{"compound": "In4SbP3", "space_group": "P-43m", "method": "PBE", "remark": "doubtful; without LO-TO splitting", "highest phonon wavenumber at q = 0 (without LO–TO splitting) [cm^-1]": 284}
{"compound": "WMo3S8", "space_group": "P-6m2", "method": "GFN1-xTB (tight binding)", "remark": "doubtful: it relaxed to a cell whose proportions differ from the given one's by over 8%", "bulk modulus [GPa]": 56}
{"compound": "BaZrS3", "space_group": "P6_3/mmc", "method": "PBE", "unit-cell parameter a [Å]": 6.915, "lattice constant c [Å]": 6.254, "crystal density [g/cm³]": 4.164, "mean nearest-neighbor separation [Å]": 2.742}
{"compound": "SrAl2Si2", "space_group": "P-3m1", "method": "r²SCAN", "average volume per atom [Å3/atom]": 22.6}
{"compound": "tausonite (SrTiO3)", "method": "RPBE", "computed minimum direct energy gap [eV]": 2.221, "measured": "smallest direct gap 3.77 eV (cubic perovskite, single crystal, 300 K, spectroscopic ellipsometry)"}
{"compound": "Si3CGe2", "space_group": "P3m1", "method": "LDA", "remark": "doubtful: it includes the strain energy of another functional's geometry", "formation energy per atom [eV atom⁻¹]": 0.33}
{"compound": "ZnGeO2", "space_group": "P4mm", "system": "cell parameters taken from SnGeO2", "method": "PBE", "effective mass of electrons [mₑ]": 0.61}
{"compound": "Lu2Bi2AsCl", "space_group": "P3m1", "system": "1 GPa", "method": "r2SCAN+D3(BJ)", "unit-cell parameter a [Å]": 3.820, "lattice constant c [Å]": 25.96, "crystal density [g/cm³]": 8.891, "mean nearest-neighbor separation [Å]": 2.919, "smallest first-neighbour distance of bismuth [Å]": 2.815, "longest Bi–neighbour distance in the first coordination sphere [Å]": 3.820}